DFT results

Q: What does PET-OMAD-S (machine-learned potential) give for gallium aluminum phosphide (GaAlP₂) (space group R3m, #160) (biaxially strained by +3.6% in the (0001) plane)?
A: The energy relative to the unstrained cell is 27.32 meV/atom and the mean in-plane stress, positive in tension is 5.688 GPa.

Task: estimate the DFT (PBEsol) result for potassium lanthanum niobium oxide (KLaNb₂O₆) (space group P4/mmm, #123).
Answer: volume 13.2 Å³/atom

Task: estimate the TPSS result for SnSi3C2Ge2 (space group Pmm2) (+1.5% uniaxial strain along [010]).
Answer: density of states within about 0.2 eV of the Fermi level 0.211 states/eV per atom

Q: What does DFT (PBEsol) give for the Co-Cu-In compound CoCuIn₂ (space group P6̄m2, #187) (under 3 GPa)?
A: The lattice constant a is 2.997 Å, the lattice constant c is 8.146 Å, the density is 9.227 g/cm³, the mean distance to the nearest neighbour is 2.645 Å, the shortest distance from Cu to its first shell of neighbours is 2.729 Å and the longest distance from Cu to its first shell of neighbours is 2.997 Å.

Q: What does MACE-MPA-0 (machine-learned potential) give for yttrium aluminum oxide (YAlO₃) (space group R32, #155) (biaxially strained by +1% in the (0001) plane)?
A: The volume is 11.8 Å³/atom.
In experiments on unstrained YAlO3 (P63/mmc), the volume is 12.34 Å³/atom (diffraction).

Task: estimate the DFT (r2SCAN) result for chromium bromide (CrBr₂) (space group P3̄m1, #164).
Answer: density of states within about 0.2 eV of the Fermi level 1.269 states/eV per atom, mean Fermi velocity 1.329 10⁵ m/s, spin polarisation near the Fermi level 100 % and largest spin moment on one atom 3.826 μB

Task: estimate the DFT (PBE) result for half-Heusler MgPtSb (space group F-43m).
Answer: volume 21.3 Å³/atom

Q: What does DFT (PBE) give for Ga2SiO5 (space group Pnnm) (-0.5% biaxial strain in the (010) plane)?
A: The energy relative to the unstrained cell is 0.537 meV/atom and the mean in-plane stress, positive in tension is -1.175 GPa.

Task: estimate the DFT (r2SCAN) result for titanium molybdenum nitride (TiMoN₂) (space group P6̄m2, #187) (P6̄m2 atomic arrangement with 12% mixed pairs).
Answer: calculated band gap 0.00 eV

Q: What does DFT (PBEsol) give for a sheet of TiBr3 (-0.75% uniaxial strain along a shortest lattice vector)?
A: The transverse strain in the plane is 0.185 %.

Q: What does DFT (PBE) give for SrLa2SnO6 (space group R32)?
A: The formation energy is -2.56 eV/atom.

Q: What does PET-OMat-S (machine-learned potential) give for CoCu5Sn6 (space group P-3m1) (+2% uniaxial strain along [1-100])?
A: The volume is 19.0 Å³/atom.